V₂Ni₃Si in R3̄m, no. 166 by DFT-r2SCAN → average volume per atom 11.8 A^3/atom
RbYbF3 in Pm-3m by DFT-r2SCAN → average volume per atom 18.7 A^3/atom
CsNdCdTe₃ in Cmcm, no. 63 by DFT-r2SCAN → average volume per atom 39.9 A^3/atom; vs observed: volume = 38.20 Å³/atom (293 K, diffraction)
orthorhombic silicon diphosphide in Pnma, no. 62 by DFT-r2SCAN → average volume per atom 21.5 A^3/atom; vs observed: SiP2 (Pa-3): volume = 15.36 Å³/atom (diffraction)
BeAl2TiO6 in P21 by DFT-r2SCAN → average volume per atom 8.8 A^3/atom
Re₃NiB in P6₃/mmc, no. 194 by DFT-r2SCAN → average volume per atom 12.5 A^3/atom
AuCdSn3 in R-3m by DFT-PBEsol → average volume per atom 28.7 A^3/atom
La3Ti2N5I2 in Cmmm by r²SCANh → average volume per atom 20.5 A^3/atom
BaTe2O6 in Cmcm by DFT-r2SCAN → average volume per atom 14.7 A^3/atom
TiZn in P4/mmm by DFT-r2SCAN → average volume per atom 15.3 A^3/atom
NH₄SnI₅ in P4̄2m, no. 111 by DFT-r2SCAN → average volume per atom 31.2 A^3/atom
Fe₁₂NiN₄ in Im3̄, no. 204 by DFT-r2SCAN → average volume per atom 10.8 A^3/atom
Ca₄Mg₄Co₃H₁₉ in R3, no. 146 by DFT-r2SCAN → average volume per atom 9.8 A^3/atom
K2PtCl6-type potassium hexahydridosilicate by DFT-r2SCAN → average volume per atom 13.0 A^3/atom
La2ThTi2N6 in I4/mmm, no spin by DFT-r2SCAN → average volume per atom 14.2 A^3/atom
HoAu₄ in I4/m, no. 87 by DFT-PBE → average volume per atom 19.4 A^3/atom; vs observed: volume = 18.48 Å³/atom (diffraction)
CsFeF₄ in P4/mbm, no. 127 by r²SCAN+U → average volume per atom 16.6 A^3/atom
KCu₃PtO₆ in R3̄m, no. 166 by DFT-r2SCAN → average volume per atom 17.5 A^3/atom
PbSe in R-3 by r²SCAN+rVV10 → average volume per atom 31.4 A^3/atom; vs observed: PbSe (Fm-3m): volume = 28.71 Å³/atom (diffraction)
arsenic triselenide in C2, no. 5 by rev-vdW-DF2 → average volume per atom 25.8 A^3/atom; vs observed: As2Se3 (P21/c): volume = 25.93 Å³/atom (diffraction)
thallium cadmium triiodide in Pnma, no. 62 by HSEsol → average volume per atom 35.6 A^3/atom
MnVO₃(SO₄) in P2₁, no. 4 by r²SCAN+rVV10 → average volume per atom 12.5 A^3/atom
Li₅CuO₃ in P2/m, no. 10 by r²SCANh → average volume per atom 9.0 A^3/atom
Ba2SrIrO6 in C2/m by DFT-PBE → average volume per atom 16.0 A^3/atom; vs observed: Ba2SrIrO6 (R-3m): volume = 15.63 Å³/atom (298 K, diffraction)